Computed values

P2ScTa (P-3m1, trigonal) (+3% biaxial strain in the (0001) plane) was studied in GGA-PBEsol, where its cell parameter a equals 3.713 angstrom, its c lattice constant equals 11.76 angstrom, its density equals 6.806 g/cm³, its average nearest-neighbor distance ⟨dNN⟩ equals 2.559 angstrom, its shortest center-to-vertex distance in the Sc coordination polyhedron equals 2.591 angstrom and its longest Sc bond length in the first coordination shell equals 2.708 angstrom.
Within rev-vdW-DF2, MoReSe4 (P-6m2, hexagonal) (at 1.5 GPa) is found to have a cell parameter a of 3.273 angstrom, a c lattice constant of 12.67 angstrom, a density of 8.450 g/cm³, an average nearest-neighbor distance ⟨dNN⟩ of 2.533 angstrom, a shortest center-to-vertex distance in the Se coordination polyhedron of 2.532 angstrom and a longest Se bond length in the first coordination shell of 2.533 angstrom.
Within GGA-PBEsol, Sr2CuTeO6 (I4/m) is found to have a cell parameter a of 5.399 angstrom, a c lattice constant of 8.556 angstrom, a density of 6.157 g/cm³ and an average nearest-neighbor distance ⟨dNN⟩ of 2.077 angstrom. Experiment gives it a = 5.431, c = 8.466 Å (diffraction).
Within PBE+D3(BJ), S4Se4TaW3 (P3m1, trigonal) (-1% uniaxial strain along [1-100]) is found to have a cell parameter a of 3.230 angstrom, a c lattice constant of 24.83 angstrom, a density of 8.653 g/cm³, an average nearest-neighbor distance ⟨dNN⟩ of 2.468 angstrom, a shortest center-to-vertex distance in the Ta coordination polyhedron of 2.447 angstrom and a longest Ta bond length in the first coordination shell of 2.456 angstrom.
Within GGA-PBEsol, ReSb4 (P-1, triclinic) (+0.5% biaxial strain in the (100) plane) is found to have a cell parameter a of 6.327 angstrom, a unit-cell parameter b of 7.088 angstrom, a c lattice constant of 7.135 angstrom, a density of 8.531 g/cm³, an average nearest-neighbor distance ⟨dNN⟩ of 2.650 angstrom and a shortest center-to-vertex distance in the Re coordination polyhedron of 2.629 angstrom.
Within GGA-PBEsol, lonsdaleite (C) (at 8 GPa) is found to have a cell parameter a of 2.487 angstrom, a c lattice constant of 4.140 angstrom, a density of 3.599 g/cm³, an average nearest-neighbor distance ⟨dNN⟩ of 1.527 angstrom, a shortest center-to-vertex distance in the C coordination polyhedron of 1.527 angstrom and a longest C bond length in the first coordination shell of 1.550 angstrom. When C (P63/mmc) at ambient pressure is measured, a = 2.518, c = 4.178 Å (polycrystal, XRD). When C (hexagonal, P63/mmc) at ambient pressure is measured, the density is 2.27 g/cm³ (293 K).
Within GGA-PBEsol, In2N7Sc3Y2 (R3m, rhombohedral) (+1% biaxial strain in the (0001) plane) is found to have a cell parameter a of 3.330 angstrom, a c lattice constant of 55.26 angstrom, a density of 6.010 g/cm³, an average nearest-neighbor distance ⟨dNN⟩ of 2.306 angstrom, a shortest center-to-vertex distance in the In coordination polyhedron of 2.336 angstrom and a longest In bond length in the first coordination shell of 2.353 angstrom.
B4Er4Mn13 (Cmmm, orthorhombic) was studied in GGA-PBE, where its cell parameter a equals 12.40 angstrom, its unit-cell parameter b equals 12.89 angstrom and its c lattice constant equals 3.901 angstrom.
Within rev-vdW-DF2, AlBNP (P3m1, trigonal) is found to have a cell parameter a of 2.586 angstrom, a c lattice constant of 9.061 angstrom, a density of 2.620 g/cm³ and an average nearest-neighbor distance ⟨dNN⟩ of 2.039 angstrom.
ordered Ga0.5Al0.5As (P3m1, trigonal) (+1.2% biaxial strain in the (0001) plane) was studied in r²SCAN, where its cell parameter a equals 4.048 angstrom, its c lattice constant equals 13.11 angstrom, its density equals 4.400 g/cm³, its average nearest-neighbor distance ⟨dNN⟩ equals 2.468 angstrom, its shortest center-to-vertex distance in the As coordination polyhedron equals 2.464 angstrom and its longest As bond length in the first coordination shell equals 2.477 angstrom.
Within GGA-PBE, Ba6GeN2Te (P-6m2, hexagonal) (+1% biaxial strain in the (0001) plane) is found to have a cell parameter a of 7.699 angstrom, a c lattice constant of 6.726 angstrom, a density of 5.060 g/cm³, an average nearest-neighbor distance ⟨dNN⟩ of 2.935 angstrom, a shortest center-to-vertex distance in the N coordination polyhedron of 2.697 angstrom and a longest N bond length in the first coordination shell of 2.720 angstrom.
SSeSn (P2_1/m, monoclinic) (+0.8% biaxial strain in the (100) plane) was studied in PBE+D3(BJ), where its cell parameter a equals 5.866 angstrom, its unit-cell parameter b equals 3.788 angstrom, its c lattice constant equals 6.544 angstrom, its density equals 5.247 g/cm³, its average nearest-neighbor distance ⟨dNN⟩ equals 2.640 angstrom and its shortest center-to-vertex distance in the Sn coordination polyhedron equals 2.598 angstrom.
Ni3PdSi4 (Pm, monoclinic) (+0.75% biaxial strain in the (001) plane) was studied in GGA-PBEsol, where its cell parameter a equals 5.288 angstrom, its unit-cell parameter b equals 3.376 angstrom, its c lattice constant equals 5.657 angstrom, its density equals 6.492 g/cm³, its average nearest-neighbor distance ⟨dNN⟩ equals 2.301 angstrom and its shortest center-to-vertex distance in the Pd coordination polyhedron equals 2.365 angstrom.
CoGeHo (Pnma, orthorhombic) was studied in GGA-PBE, where its cell parameter a equals 6.874 angstrom, its unit-cell parameter b equals 4.230 angstrom and its c lattice constant equals 7.136 angstrom. When it is measured, a = 6.863, b = 4.208, c = 7.259 Å (polycrystal, 295 K, powder X-ray diffraction, on the paper's own axes).
Fe2MnNi9 (P4/mmm, tetragonal) (+1% biaxial strain in the (001) plane) was studied in GGA-PBEsol, where its cell parameter a equals 3.531 angstrom, its c lattice constant equals 10.37 angstrom, its density equals 8.929 g/cm³, its average nearest-neighbor distance ⟨dNN⟩ equals 2.459 angstrom, its shortest center-to-vertex distance in the Mn coordination polyhedron equals 2.494 angstrom and its longest Mn bond length in the first coordination shell equals 2.496 angstrom.
Within GGA-PBEsol, defect chalcopyrite Ga2HgSe4 (+1.5% uniaxial strain along [001]) is found to have a cell parameter a of 5.694 angstrom, a c lattice constant of 10.97 angstrom, a density of 6.121 g/cm³, an average nearest-neighbor distance ⟨dNN⟩ of 2.459 angstrom, a shortest center-to-vertex distance in the Ga coordination polyhedron of 2.426 angstrom and a longest Ga bond length in the first coordination shell of 2.434 angstrom. Experimentally, unstrained Ga2HgSe4 (ordered tetragonal, I-4) has a = 5.72, c = 10.762 Å. Experimentally, unstrained Ga2HgSe4 (tetragonal, I-4) has a density of 6.1 g/cm³.